Calculated properties

| Crystal | Space group | System | Method | Remark | Result | observed |
|---|---|---|---|---|---|---|
| S4SeTeZn6 | P3m1, trigonal | - | PBEsol | - | bulk modulus B_0 69 GPa | - |
| Cr3PPb | P-421m, tetragonal | - | PET-OMat-S (machine-learned potential) | - | lowest zone-center optical phonon frequency (negative if imaginary) -85.82 cm⁻¹ | - |
| MoSSe7W3 | P3m1, trigonal | +2% biaxial strain parallel to (0001) | rev-vdW-DF2 | - | atomic volume 21 Å³ per atom | - |
| F5Fe4O3 | Amm2, orthorhombic | [010] axis strained uniaxially by -0.75% | PBE | doubtful | density of electronic states g(E) within roughly 0.4 eV on either side of the Fermi level 0.354 states/eV per atom; spin polarization near the Fermi level -6.07 % | - |
| SSb8Se3 | P3m1, trigonal | - | PBE+D3(BJ) | - | crystal density 6.400 g/cm^3; mean nearest-neighbor separation 2.872 Å; a 4.094 Å; lattice parameter c 22.22 Å; average first-shell bond length around the Sb site 2.964 Å | - |
| In2N5Sc2Y | Imm2, orthorhombic | [100] axis strained uniaxially by -0.5% | SevenNet-l3i5 (machine-learned potential) | - | atomic volume 13 Å³ per atom | - |
| Al12NbTaTi2 | Pmmm, orthorhombic | - | PBEsol | - | density of electronic states g(E) within roughly 0.4 eV on either side of the Fermi level 0.307 states/eV per atom | - |
| O6PbSrTi2 | P4mm, tetragonal | fixed BaSrTi2O6 cell | WC | doubtful | conduction-band effective mass 0.62 mₑ | - |
| wurtzite InN | P63mc | - | r2SCAN | doubtful: the gap is so narrow that the bands may be crossed or inverted | calculated minimum direct band gap 0.096 eV | band gap = 0.7 eV (300 K, direct) |
| VMoSeTe3 | - | sheet | WC | doubtful | workfunction 5.1 eV | - |
| zincblende magnesium telluride | - | - | PBE+D3(BJ) | - | atomic volume 33 Å³ per atom | MgTe (P63mc): volume = 33.00 Å³/atom (diffraction) |
| Cr2HfPd9 | I4/mmm, tetragonal | - | PBE | - | magnetic moment 0.0 μ_B/atom | - |